Crystal & Space group & System & Functional & Remark & Result & measured \\
\hline
SbGa$_{2}$NAs$_{2}$ & #44 & - & DFT-LDA & - & DOS within ~0.2 eV of E$_{F}$ 0.316 states/eV per atom & - \\
L10 CoPt & - & (001) biaxial strain, ε = +4.5% & PBEsol+SOC & - & DOS within ~0.2 eV of E$_{F}$ 1.345 states/eV per atom; maximum spin magnetic moment on a single atom 1.864 μB; magnitude of the largest atomic orbital magnetic moment 0.092 μB & CoPt (P4/mmm): ordered moment 1.7 μB (for Co, on a powder) \\
vanadium tin germanide (V$_{6}$SnGe) & #200 & - & HISS & doubtful: the cells may be in different spin or electronic states, so their differences needn't come from the stated change & DOS within ~0.2 eV of E$_{F}$ 0.668 states/eV per atom & - \\
indium aluminum selenide (In$_{2}$AlSe$_{4}$) & #82 & (001) biaxial strain, ε = +0.75% & DFT (PBEsol) & - & DOS within ~0.2 eV of E$_{F}$ 0.329 states/eV per atom; strain energy 0.168 meV per atom; average of the two in-plane principal stresses (tension taken as positive) 0.116 GPa & - \\
Ti-Mn-In compound TiMn$_{4}$In & #216 & - & MS-B86bl & doubtful & DOS within ~0.2 eV of E$_{F}$ 0.683 states/eV per atom; near-E$_{F}$ spin polarization -9.96 %; maximum spin magnetic moment on a single atom 3.562 μB & - \\
MAX-phase V$_{2}$GaC & - & uniaxial [1$\bar{1}$00] strain of -1% & r2SCAN+rVV10 & - & DOS within ~0.2 eV of E$_{F}$ 0.560 states/eV per atom; strain energy 1.145 meV per atom; uniaxial stress (tension positive) -3.101 GPa & - \\
Mn-Ir compound Mn$_{5}$Ir & #38 & in the unit cell of Mn$_{5}$Ni & LAK & - & DOS within ~0.2 eV of E$_{F}$ 0.994 states/eV per atom & - \\
Co-Pt-Fe compound CoPtFe$_{6}$ & #187 & - & HSEsol & not the ground state & DOS within ~0.2 eV of E$_{F}$ 0.443 states/eV per atom; near-E$_{F}$ spin polarization -57.05 %; maximum spin magnetic moment on a single atom 3.212 μB & - \\
B2 TiCo & - & - & r2SCAN+SOC & - & DOS within ~0.2 eV of E$_{F}$ 0.605 states/eV per atom; maximum spin magnetic moment on a single atom 1.363 μB; magnitude of the largest atomic orbital magnetic moment 0.039 μB & - \\
titanium nickel silicide (TiNiSi$_{4}$) & #22 & in the unit cell of TiNiGe$_{4}$ & HSE06 hybrid DFT & - & DOS within ~0.2 eV of E$_{F}$ 0.393 states/eV per atom & - \\
tungsten boride (W$_{2}$B) & #140 & uniaxial [001] strain of -2.25% & MS-PBEl & - & DOS within ~0.2 eV of E$_{F}$ 0.580 states/eV per atom & - \\
Ca-Au-Ga compound CaAu$_{5}$Ga$_{2}$ & #71 & in the unit cell of CaAu$_{5}$Si$_{2}$ & r2SCAN meta-GGA & - & DOS within ~0.2 eV of E$_{F}$ 0.403 states/eV per atom & - \\
strontium vanadium fluoride (SrVF$_{6}$) & #225 & - & DFT-LDA & - & DOS within ~0.2 eV of E$_{F}$ 0.995 states/eV per atom; near-E$_{F}$ spin polarization 100 %; maximum spin magnetic moment on a single atom 0.919 μB & - \\
LuCu5 & F-43m & on the lattice of UCu5 & r2SCAN-L & - & DOS within ~0.2 eV of E$_{F}$ 0.580 states/eV per atom & - \\
iron cobalt germanide (Fe$_{3}$Co$_{4}$Ge) & #123 & - & PBEsol+SOC & - & DOS within ~0.2 eV of E$_{F}$ 0.786 states/eV per atom; maximum spin magnetic moment on a single atom 2.763 μB; magnitude of the largest atomic orbital magnetic moment 0.070 μB & - \\
Zr-Ir-Al compound ZrIr$_{6}$Al & #123 & uniaxial [001] strain of +1% & DFT (PBEsol) & - & DOS within ~0.2 eV of E$_{F}$ 0.862 states/eV per atom; strain energy 1.114 meV per atom; uniaxial stress (tension positive) 2.095 GPa & - \\
Pd2Co3In3 & P-62m & on the lattice of Pd2Au3In3 & DFT (PBEsol) & doubtful & DOS within ~0.2 eV of E$_{F}$ 1.063 states/eV per atom & - \\
Zr$_{4}$TaC$_{3}$N$_{2}$ & #166 & - & DFT (PBEsol) & - & DOS within ~0.2 eV of E$_{F}$ 0.233 states/eV per atom & - \\
MoPt & Pmma & +1% uniaxial strain along [100] & MS0 & - & DOS within ~0.2 eV of E$_{F}$ 0.611 states/eV per atom; ⟨v$_{F}$⟩ 4.187 10⁵ m/s; strain energy 2.494 meV per atom; uniaxial stress (tension positive) 5.361 GPa & - \\
cobalt gallium germanide (Co$_{2}$Ga$_{2}$Ge) & #164 & (0001)-plane biaxial strain: +2%, cell clamped out of plane & r2SCAN meta-GGA & - & DOS within ~0.2 eV of E$_{F}$ 0.689 states/eV per atom; average of the two in-plane principal stresses (tension taken as positive) 6.993 GPa & - \\
cadmium zirconium oxide (CdZr$_{3}$O) & #63 & - & DFT-LDA & - & DOS within ~0.2 eV of E$_{F}$ 0.701 states/eV per atom & - \\
strontium lanthanum ruthenium germanide (SrLaRu$_{2}$Ge$_{2}$) & #99 & +6.75% [100]/[001] shear strain & r2SCAN+SOC & - & DOS within ~0.2 eV of E$_{F}$ 0.680 states/eV per atom & - \\
titanium tungsten nickel silicide (TiW$_{2}$NiSi$_{4}$) & #6 & uniaxial [010] strain of +1.2% & r2SCAN meta-GGA & - & DOS within ~0.2 eV of E$_{F}$ 0.611 states/eV per atom & - \\
orthorhombic Cu$_{3}$Ge & - & under uniaxial strain of +2% in the [100] direction, other dimensions fixed & r2SCAN meta-GGA & - & DOS within ~0.2 eV of E$_{F}$ 0.263 states/eV per atom; strain energy 2.933 meV per atom; uniaxial stress (tension positive) 4.107 GPa & - \\